DFT results

ScMoC2 (No. 194); PET-OMat-S (machine-learned potential); formation energy -0.47 eV per atom
LaAuO2 (No. 166); PBEsol; density 7.999 g/cm³; lattice constant a 3.852 Å
Sr4ZrTi3O12 (No. 47), +0.5% biaxial strain in the (010) plane; PBEsol; energy relative to the unstrained cell 0.568 meV/atom; mean in-plane stress, positive in tension 1.737 GPa
strontium titanium oxide (No. 99); PBE; calculated band gap 1.88 eV; vs experiment: SrTiO3 (cubic perovskite, Pm-3m): band gap = 3.25 eV
VPtS2Se2 (C2/m); rVV10; volume 20.4 Å³ per atom
Ge6Si5C (No. 156), at 5 GPa; GFN1-xTB (tight binding); density of states within about 0.4 eV of the Fermi level 0.093 states/eV per atom
B2NP (No. 156), -0.5% uniaxial strain along [1-100]; PBEsol; lattice constant a 2.866 Å; lattice constant c 4.855 Å; density 3.193 g/cm³; mean distance to the nearest neighbour 1.685 Å; shortest distance from P to its first shell of neighbours 1.841 Å; longest distance from P to its first shell of neighbours 1.974 Å
K3NaTe2O6 (No. 147), -2.4% biaxial strain in the (0001) plane; MACE-MPA-0 (machine-learned potential); energy relative to the unstrained cell 5.660 meV/atom; mean in-plane stress, positive in tension -2.053 GPa
PdAu4 (No. 12), +3% biaxial strain in the (010) plane; MACE-MPA-0 (machine-learned potential); volume 17.9 Å³ per atom
AgCuCl2 (No. 156), at 6 GPa; GFN1-xTB (tight binding); calculated smallest direct gap 1.298 eV
tantalum monocarbide (No. 216); SCAN; volume 13.8 Å³ per atom; vs experiment: TaC (Fm-3m): volume = 11.04 Å³/atom (diffraction)
TaNbCo6 (No. 123), at 12 GPa; PBE; volume 11.5 Å³ per atom